Calculated properties

According to r2SCAN+rVV10, aluminium orthophosphate (Fddd, No. 70) has a mean atomic volume of 20.6 A^3/atom. In the lab, AlPO4 (P3121) shows a volume of 12.89 Å³/atom (diffraction).

At the DFT-HSE06 level, Pb2ScOsO6 (R3, No. 146) shows a computed bandgap of 2.37 eV.